* Zr4CrN5 in R-3m, +3.6% [0001] uniaxial strain: DFT-PBEsol (remark: doubtful) net magnetization 0.21 μ_B/atom
* AlB2-type PuB2 in P6/mmm: PBEsol+SOC (remark: not the ground state) net magnetization 1.03 μ_B/atom
* Si2HfVN4 in R3m: DFT-r2SCAN net magnetization 0.26 μ_B/atom
* SrFeAlSe4 in P4/nbm: rSCAN net magnetization 0.71 μ_B/atom
* MnAl2Ge in Cmcm, +3% biaxial strain parallel to (010), zero out-of-plane strain: DFT-PBEsol net magnetization 0.10 μ_B/atom
* K2FeFCl4 in P4/mmm: DFT-PBEsol (remark: not the ground state) net magnetization 0.62 μ_B/atom
* Mo5CoPd3Pt in Pmm2: optPBE-vdW net magnetization 0.04 μ_B/atom
* TaOsAgO6 in P312, +1% biaxial strain in the (0001) plane: DFT-HSE06 net magnetization 0.22 μ_B/atom
* NaLiCuF6 in P312: DFT-r2SCAN net magnetization 0.11 μ_B/atom
* Fe2AgMg3 in P4/mmm: DFT-HSE06 net magnetization 0.98 μ_B/atom
* FeIr9Cu2 in P4/mmm: SOGGA net magnetization 0.23 μ_B/atom
* VTeSe in P-3m1, constrained to the SnTeSe lattice: DFT (LDA) net magnetization 0.44 μ_B/atom
* K2RuF6 in P-3m1: DFT-r2SCAN net magnetization 0.22 μ_B/atom
* CrCdO6I in P312: DFT-PBEsol net magnetization 0.32 μ_B/atom
* Sr4TiCoO8 in Cmmm, at 12 GPa: SOGGA11 net magnetization 0.07 μ_B/atom
* CrGa in Pm-3m, +1.6% [111] uniaxial strain: AM05 net magnetization 0.00 μ_B/atom
* Rh5PtNi4 in P3m1, -2.4% [0001] uniaxial strain: DFT-r2SCAN net magnetization 0.66 μ_B/atom
* FeCo3Si2 in C2/m: HSE12s net magnetization 1.17 μ_B/atom
* MnPd3Ni4 in I4/mmm: rVV10 net magnetization 0.88 μ_B/atom
* MnFeCo4Ga2 in P4/mmm: DFT (LDA) net magnetization 1.13 μ_B/atom
* CoPd3 in Cmmm: LDA+SOC net magnetization 0.73 μ_B/atom [experimental value: CoPd3 (alloy, Fm-3m): saturation moment per atom 0.85 μB (magnetic induction)]
* FeCoIn in I4mm: LDA (VWN) net magnetization 1.27 μ_B/atom
* β-O: HSEsol net magnetization 1.00 μ_B/atom
* gamma′-Ni3Al: rMS-RPBEl net magnetization 0.22 μ_B/atom [experimental value: saturation moment per atom 0.0563 μB (magnetization measurement)]